DFT results

compound, symmetry, system, experimental value, functional, remark, calculated bandgap [eV]
B2SbAs, Cm, -, -, evGW0@r²SCAN, -, 1.30
Ni4CuSn2Sb, I4/mmm, -, -, HSE06, -, 0.00
UIr3B2, P6/mmm, +0.5% uniaxial strain parallel to [0001], "unstrained UIr3B2 (phase not stated): band gap = 0 eV (a metal, no gap)", PBEsol, -, 0.00
GdPt3Ge, P4mm, fixed ScPt3Ge cell, -, OFR2, -, 0.00
WCrNi6, Pmm2, -, -, HSE06, -, 0.00
BClBrI, P2_1/m, (010) plane strained biaxially by +0.5%, -, MGGAC, -, 4.40
C32H30O8S2, P-1, at 1 GPa, -, v2-sregTM, -, 0.74
CrInTe4, P2/m, -4.5% uniaxial strain parallel to [010], -, HSE06, doubtful: it relaxed to a cell whose proportions differ from the given one's by over 8%, 0.00
RuIn3, P42/mnm, -, -, HSE06, -, 0.57
MgCdSSe, R3m, -0.75% uniaxial strain parallel to [0001], -, r²SCAN, -, 1.78
KNaZn3O4, Cm, (001) plane strained biaxially by +2.25%, -, HSE06, -, 2.86
Ba2CaAu, Pmmn, -, -, r²SCAN, -, 0.00
C2H2BClF3N, P-1, -, -, rVV10, -, 4.39
Pt2Al, Pmma, -, -, HSE06, -, 0.00
gamma-glycine (C2H5NO2), -, -, optical gap = 4.86 eV (UV-vis transmission), r²SCAN+D3(BJ), -, 5.55
Ga2Sn4BiAs, Aem2, -, -, HSE06, -, 0.00